DFT results

Y2Co2H7 (space group No. 12)
functional: DFT-r2SCAN
magnetic moment per atom: 0.0 μB/atom

K2Ge4O7 (space group No. 147)
functional: DFT-r2SCAN
mass density: 3.61 g/cm^3
signed distance to the hull of all other phases (positive above): 92 meV per atom
cohesion energy: 4.50 eV per atom

gallium oxyhydroxide (space group No. 8)
functional: DFT-r2SCAN
highest longitudinal piezoelectric stress constant: 0.75 C/m2
maximum longitudinal piezoelectric coefficient d_33: 3.1 pC/N
piezoelectric voltage coefficient g_33 along the direction of its maximum: 30.5 mV m/N
maximum shear piezoelectric coefficient: 4.4 pC/N
hydrostatic piezoelectric charge coefficient: 3.6 pC/N
largest squared coupling factor of the longitudinal thickness mode: 2.2 %

1:2 ordered perovskite barium zinc tantalate
functional: DD-r²SCANH with spin-orbit coupling
computed bandgap energy: 5.8 eV

Y2Mn3Co14 (space group R-3m)
functional: DFT-r2SCAN
mass density: 7.78 g/cm^3
cohesion energy: 4.47 eV per atom
density of states at the Fermi level: 0.69 per eV per atom

CrCoAs (space group No. 129)
functional: DFT-PBE
largest local moment: 2.59 μB
μ_0M_s: 0.00 T
magnitude of the spin polarisation of the Fermi-level density of states: 0.0 %
energy change from FM to the most stable non-FM ordering: -76 meV per magnetic atom

TlBe2(BO3)F2 (space group No. 155)
functional: r²SCAN+rVV10
volume per atom: 12 Å^3/atom
expt.: volume 12.60 Å³/atom (293 K, diffraction)

CsPbO(CO3) (space group No. 8)
functional: r²SCAN+rVV10
mass density: 5.46 g/cm^3
signed distance to the hull of all other phases (positive above): 55 meV per atom
cohesion energy: 4.84 eV per atom